Computed values

| Compound | Symmetry | Method | Remark | Result | measured |
|---|---|---|---|---|---|
| Co4NiGe10 | I4/mmm | DFT (PBEsol) | - | ρ 7.727 g/cm3; average nearest-neighbor distance ⟨d_NN⟩ 2.414 angstrom; a-axis lattice constant 3.960 angstrom; c lattice constant 27.98 angstrom; mean Ge-site bond distance (CN = 4) 2.424 angstrom | - |
| Sr2ZrTiO6 | P4/mcc | DFT (PBE) | - | ρ 5.174 g/cm3; average nearest-neighbor distance ⟨d_NN⟩ 2.127 angstrom; a-axis lattice constant 5.664 angstrom; c lattice constant 8.209 angstrom | - |
| Y2O2Se | P-3m1 | DFT (PBEsol) | - | ρ 5.686 g/cm3; average nearest-neighbor distance ⟨d_NN⟩ 2.399 angstrom; a-axis lattice constant 3.798 angstrom; c lattice constant 6.750 angstrom; mean Y-site bond distance (CN = 4) 2.264 angstrom | - |
| α-Sn | Fd-3m | DFT (PBEsol) | doubtful | ρ 5.683 g/cm3 | density 5.75 g/cm³ (grey, diamond, 298 K) |
| Zn5S3SeTe | R3m | DFT (PBEsol) | - | ρ 4.861 g/cm3; average nearest-neighbor distance ⟨d_NN⟩ 2.368 angstrom; a-axis lattice constant 3.931 angstrom; c lattice constant 48.22 angstrom; mean Zn-site bond distance (CN = 4) 2.412 angstrom | - |
| LuCo4B | P6/mmm | DFT (PBEsol) | - | ρ 10.09 g/cm3; average nearest-neighbor distance ⟨d_NN⟩ 2.212 angstrom; a-axis lattice constant 4.870 angstrom; c lattice constant 6.754 angstrom; average distance from the Lu site to its first coordination shell 2.941 angstrom | a = 4.95 Å (CeCo4B type, 298 K) |
| InBi | R-3m | DFT (PBE) | - | ρ 8.889 g/cm3; average nearest-neighbor distance ⟨d_NN⟩ 3.484 angstrom; a-axis lattice constant 3.510 angstrom; c lattice constant 17.01 angstrom; smallest separation between any bismuth atom and another atom 3.484 angstrom | - |
| B2NP | P-6m2 | rev-vdW-DF2 | - | ρ 2.269 g/cm3; average nearest-neighbor distance ⟨d_NN⟩ 1.687 angstrom; a-axis lattice constant 2.921 angstrom; c lattice constant 6.595 angstrom; mean B-site bond distance (CN = 3) 1.687 angstrom | - |
| Ga2AlBP4 | R3m | DFT (PBEsol) | - | ρ 3.470 g/cm3; average nearest-neighbor distance ⟨d_NN⟩ 2.206 angstrom; a-axis lattice constant 3.693 angstrom; c lattice constant 36.60 angstrom; average distance from the P site to its first coordination shell 2.266 angstrom | - |
| InGaAlAs3 | Cm | DFT (PBEsol) | - | ρ 4.947 g/cm3; average nearest-neighbor distance ⟨d_NN⟩ 2.478 angstrom; a-axis lattice constant 13.60 angstrom; cell parameter along the b axis 4.099 angstrom; c lattice constant 5.808 angstrom; cell angle beta (conventional cell) 115.2 degrees | - |
| Hf2GeO6 | Immm | DFT (PBEsol) | - | ρ 9.504 g/cm3; average nearest-neighbor distance ⟨d_NN⟩ 2.111 angstrom; a-axis lattice constant 3.508 angstrom; cell parameter along the b axis 4.973 angstrom; c lattice constant 10.53 angstrom; mean Ge-site bond distance (CN = 8) 2.101 angstrom | - |
| Mg3S2Te | P3m1 | DFT (PBE) | - | ρ 2.763 g/cm3; average nearest-neighbor distance ⟨d_NN⟩ 2.518 angstrom; a-axis lattice constant 4.205 angstrom; c lattice constant 10.39 angstrom; mean Mg-site bond distance (CN = 4) 2.589 angstrom | - |
| In4Sb3P | P-43m | DFT-LDA | - | ρ 5.695 g/cm3; average nearest-neighbor distance ⟨d_NN⟩ 2.656 angstrom; a-axis lattice constant 6.295 angstrom; mean Sb-site bond distance (CN = 4) 2.776 angstrom | - |
| hcp Fe | - | DFT (PBE) | doubtful | ρ 9.123 g/cm3; average nearest-neighbor distance ⟨d_NN⟩ 2.406 angstrom; a-axis lattice constant 2.457 angstrom; c lattice constant 3.887 angstrom; mean Fe-site bond distance (CN = 12) 2.432 angstrom | Fe (bc cubic, Im-3m): density 7.86 g/cm³ (293 K) |
| CsYSn2O6 | P4/mmm | DFT (PBE) | - | ρ 6.570 g/cm3; average nearest-neighbor distance ⟨d_NN⟩ 2.215 angstrom; a-axis lattice constant 4.126 angstrom; c lattice constant 8.243 angstrom; mean Sn-site bond distance (CN = 6) 2.085 angstrom | - |
| TiN | F-43m | DFT (PBEsol) | - | ρ 4.354 g/cm3; average nearest-neighbor distance ⟨d_NN⟩ 1.972 angstrom; a-axis lattice constant 4.553 angstrom; smallest separation between any titanium atom and another atom 1.972 angstrom | TiN (face-centred cubic, Fm-3m): density 5.43 g/cm³ |
| calcite-type GaBO3 | - | DFT (PBEsol) | - | ρ 4.962 g/cm3; average nearest-neighbor distance ⟨d_NN⟩ 1.503 angstrom; a-axis lattice constant 4.585 angstrom; c lattice constant 14.18 angstrom; mean Ga-site bond distance (CN = 6) 1.995 angstrom | a = 4.571, c = 14.192 Å (single crystal, 293 K, single-crystal X-ray diffraction) |
| Y4In4AlGaN10 | Pm | DFT (PBEsol) | - | ρ 6.976 g/cm3; average nearest-neighbor distance ⟨d_NN⟩ 2.293 angstrom; a-axis lattice constant 5.755 angstrom; cell parameter along the b axis 3.319 angstrom; c lattice constant 13.25 angstrom; cell angle beta (conventional cell) 98.32 degrees | - |
| WZrSe4 | P-6m2 | PBE+D3(BJ) | - | ρ 7.439 g/cm3; average nearest-neighbor distance ⟨d_NN⟩ 2.615 angstrom; a-axis lattice constant 3.460 angstrom; c lattice constant 12.73 angstrom; mean Zr-site bond distance (CN = 6) 2.656 angstrom | - |
| Na2PbNP | P4/mmm | DFT (PBE) | - | ρ 4.997 g/cm3; average nearest-neighbor distance ⟨d_NN⟩ 2.503 angstrom; a-axis lattice constant 4.637 angstrom; c lattice constant 4.608 angstrom; mean Na-site bond distance (CN = 2) 2.319 angstrom | - |
| Au2InAl3 | Fmm2 | DFT (PBEsol) | - | ρ 8.948 g/cm3; average nearest-neighbor distance ⟨d_NN⟩ 2.696 angstrom; a-axis lattice constant 5.530 angstrom; cell parameter along the b axis 9.163 angstrom; c lattice constant 8.638 angstrom; mean Au-site bond distance (CN = 10) 2.767 angstrom | - |
| Ti7Nb | Im-3m | DFT (PBE) | - | ρ 5.165 g/cm3; average nearest-neighbor distance ⟨d_NN⟩ 2.817 angstrom; a-axis lattice constant 6.505 angstrom; mean Ti-site bond distance (CN = 8) 2.817 angstrom | - |
| Cd2STe | P4/mmm | DFT (PBE) | - | ρ 6.399 g/cm3; average nearest-neighbor distance ⟨d_NN⟩ 2.922 angstrom; a-axis lattice constant 4.132 angstrom; c lattice constant 5.844 angstrom; mean Cd-site bond distance (CN = 6) 2.922 angstrom | - |
| La2ZrN2S2 | P-6m2 | DFT (PBE) | - | ρ 5.279 g/cm3; average nearest-neighbor distance ⟨d_NN⟩ 2.515 angstrom; a-axis lattice constant 3.722 angstrom; c lattice constant 12.09 angstrom; mean La-site bond distance (CN = 7) 2.803 angstrom | - |